Simulation summary

| Formula | Symmetry | Case | Functional | Remark | Result | observed |
|---|---|---|---|---|---|---|
| zirconium molybdate | P-3m1 | (0001)-plane biaxial strain: -0.75% | vdW-DF-cx | - | theoretical band gap Eg 3.14 eV | - |
| SnSi3O8 | C2/m | - | DFT (PBEsol) | - | static k value 13.3 | - |
| MgBe3O4 | P3m1 | - | MACE-MPA-0 (machine-learned potential) | - | arithmetic mean of the Voigt and Reuss shear moduli 77.74 GPa; E_VRH 201.1 GPa; c11 283.4 GPa; c12 95.16 GPa; c13 87.17 GPa; c33 363.1 GPa | - |
| Sc2InAlO6 | R3 | ordered, space group R3, 54% unlike pairs | r2SCAN0 | - | theoretical band gap Eg 6.25 eV | - |
| CdHg3Zn2S6 | P3m1 | - | DFT (r2SCAN) | - | density 6.045 g/cm^3; average nearest-neighbor distance 2.444 Å; cell length a 4.041 Å; c-axis length 20.15 Å; avg. NN distance at the S site (4 neighbors) 2.493 Å | - |
| Sr2MgWO6 | I4/m | at 20 GPa | HSE06@PBE | - | theoretical minimum direct band gap 4.971 eV | Sr2MgWO6 (I4/m) at ambient pressure: optical gap = 3.6 eV (at room temperature, from the onset of optical absorption) |
| Hf3CoRu2B3 | Amm2 | (100)-plane biaxial strain: +2% | SCAN | doubtful: the average over energy may be far from the value at the Fermi level itself, and can even change the other way | D(E) averaged from about 0.2 eV below to about 0.2 eV above EF 0.212 states/eV per atom | - |
| TiWGe2Si2 | Amm2 | - | DFT (PBE) | - | D(E) averaged from about 0.2 eV below to about 0.2 eV above EF 0.393 states/eV per atom | - |
| Ir4Pd4GeSi7 | Pm | - | PET-OMat-S (machine-learned potential) | - | ΔHf -0.61 eV atom⁻¹ | - |
| Co2Si-type dinickel germanide | - | - | PW91 | doubtful: it includes the strain energy of another functional's geometry | ΔHf -0.26 eV atom⁻¹ | formation enthalpy = -111 kJ/mol |
| Ti4SiGe3 | Pmm2 | - | DFT (PBEsol) | - | density 5.297 g/cm^3; average nearest-neighbor distance 2.577 Å; cell length a 3.507 Å; unit-cell parameter b 6.448 Å; c-axis length 6.065 Å; avg. NN distance at the Ti site (10 neighbors) 2.894 Å | - |
| Mn2AlSb | P2_1 | under uniaxial strain of +2% in the [001] direction, other dimensions fixed | MACE-MPA-0 (machine-learned potential) | - | ΔE vs. the undeformed cell 2.660 meV/atom; uniaxial stress (tension positive) 2.705 GPa | - |
| Zn8S5Se3 | P3m1 | - | DFT (r2SCAN) | - | volume per atom 20.7 Å^3/atom | - |
| Al4PAs3 | Pmm2 | - | GFN1-xTB (tight binding) | - | volume per atom 21.6 Å^3/atom | - |
| Ga5BN4P2 | P3m1 | constrained to the Ga5BN4As2 lattice | DFT (r2SCAN) | - | average nearest-neighbor distance 1.955 Å; average first-shell bond length around the P site 2.186 Å | - |
| zinc-blende gallium(III) arsenide | F-43m | under uniaxial strain of +1.6% in the [110] direction | DFT (LDA) | - | lowest ω_opt(Γ) (< 0 if imaginary) 266.7 cm⁻¹ | - |
| SiSn | Cm | (001)-plane biaxial strain: -0.75% | DFT (r2SCAN) | - | cell length a 13.93 Å; unit-cell parameter b 4.179 Å; c-axis length 6.044 Å; density 4.579 g/cm^3; average nearest-neighbor distance 2.484 Å; shortest center-to-vertex distance in the Si coordination polyhedron 2.343 Å | - |
| Ba2ZrSnO6 | P4/mmm | - | DFT (r2SCAN) | - | theoretical band gap Eg 2.51 eV | BaZr0.5Sn0.5O3 (alloy, Pm-3m): band gap = 4.2 eV (UV-vis diffuse reflectance at room temperature) |
| Ag3Cu3Sn2 | Pmm2 | -1% biaxial strain in the (001) plane | PET-OMAD-S (machine-learned potential) | - | volume per atom 16.0 Å^3/atom | - |
| Ru3Ir | Pmm2 | - | LAK | - | D(E) averaged from about 0.2 eV below to about 0.2 eV above EF 0.781 states/eV per atom; average Fermi velocity 6.043 10⁵ m/s | - |
| LaAlO3 | I4/mcm | +3% uniaxial strain along [001] | DFT (PBE) | - | mean ε_trans -0.820 % | - |
| MnFe6Pt | Cmmm | - | PET-OMat-S (machine-learned potential) | - | arithmetic mean of the Voigt and Reuss shear moduli 66.95 GPa; E_VRH 175.9 GPa; Hill-averaged Poisson ratio 0.314; vL (polycrystal) 4.954 km s⁻¹; polycrystalline transverse sound velocity 2.579 km s⁻¹; Debye temperature from elastic wave velocities 374.6 K | - |
| BAlAsSb | R3m | - | DFT (PBE) | - | ΔHf 0.03 eV atom⁻¹ | - |
| SrCaFeBiO6 | F-43m | - | DFT (PBE) | doubtful: it includes the strain energy of another functional's geometry | ΔHf -1.77 eV atom⁻¹ | - |